DFT results

Compound & Symmetry & Functional & Compression modulus [GPa] & measured \\
\hline
Ti₃Tc₂Cd & P4/mmm, no. 123 & r2SCAN meta-GGA & 151 & - \\
MgBe₂N₂ & P3̄m1, no. 164 & r2SCAN meta-GGA & 198 & - \\
calcite-type FeBO₃ & - & r2SCAN+U & 196 & bulk modulus 223.5 GPa (trigonal, 298 K, adiabatic, Hill average from measured single-crystal stiffnesses, Brillouin scattering) \\
ThMg₁₆Al₁₂ & I4̄3m, no. 217 & r2SCAN meta-GGA & 56 & - \\
PbSi₃ & P4̄m2, no. 115 & r2SCAN meta-GGA & 69 & - \\
trigonal BaSi₂ & P3̄m1, no. 164 & r2SCAN+rVV10 & 57 & BaSi2 (Pnma): bulk modulus 27.94 GPa (powder, high-pressure X-ray diffraction) \\
ordered MgGe₀.₅Si₀.₅N₂ & I4̄, no. 82 & r2SCAN meta-GGA & 175 & - \\
CaNi31 & I4/mmm & r2SCAN meta-GGA & 192 & - \\
Zr₃Cu₄Ge₆ & I4/mmm, no. 139 & r2SCAN+rVV10 & 133 & - \\
Sr₃Ga₂O₆ & I4/mmm, no. 139 & r2SCAN meta-GGA & 126 & - \\
Y2Fe2Ga2C & C2/m & DFT (PBEsol) & 113 & - \\
Ta₂V₃Si & P6₃/mmc, no. 194 & DFT (PBEsol) & 212 & - \\
Fe₅AlSi₄ & P4/mmm, no. 123 & DFT (PBEsol) & 245 & - \\
Nb₂MnFe₃ & P6₃/mmc, no. 194 & r2SCAN meta-GGA & 164 & - \\
ScInSe₂ & R3̄m, no. 166 & r2SCAN meta-GGA & 45 & - \\
CdMnI₄ & C2/m, no. 12 & r2SCAN+U+rVV10 & 19 & - \\
Mg₂GaCr₃S₈ & R3̄m, no. 166 & r2SCAN+rVV10 & 89 & - \\
Fe₆Co & R3̄m, no. 166 & r2SCAN+rVV10 & 193 & - \\
BaBi₃Fe₃TiO₁₂ & P1, no. 1 & r2SCAN meta-GGA & 79 & - \\
CuCd2(PO4)2 & P21/c & r2SCAN+U & 107 & - \\
Ba₂Sr(AsO₄)₂ & R3̄m, no. 166 & r2SCAN meta-GGA & 81 & - \\
Sc2InC & P63/mmc & r2SCAN meta-GGA & 90 & - \\
Hf₂Nb₂C₃ & C2/m, no. 12 & r2SCAN meta-GGA & 218 & - \\
Rb₂₄Pb₇SnF₄₈ & P1̄, no. 2 & r2SCAN meta-GGA & 24 & - \\
LiCo₅Al₆ & Cmmm, no. 65 & r2SCAN meta-GGA & 152 & - \\
TaNi₂Se₂S & P2₁/m, no. 11 & r2SCAN+rVV10 & 46 & - \\
Ca₂HfO₄ & Pbam, no. 55 & r2SCAN meta-GGA & 137 & - \\
HfZr8Nb7C16 & P-1 & r2SCAN meta-GGA & 267 & - \\
K₂CuVTe₄ & Fddd, no. 70 & r2SCAN meta-GGA & 18 & - \\
BaSb₂ & P2₁/m, no. 11 & r2SCAN+rVV10 & 34 & - \\
ordered Zr₀.₅Ti₀.₅B & Amm2, no. 38 & r2SCAN meta-GGA & 188 & - \\
monoclinic CaSi₂O₅ & - & r2SCAN+rVV10 & 185 & bulk modulus 178.2 GPa (titanite A2/a, isothermal, A2/a phase stable above about 0.2 GPa, K' fixed at 4, high-pressure X-ray diffraction) \\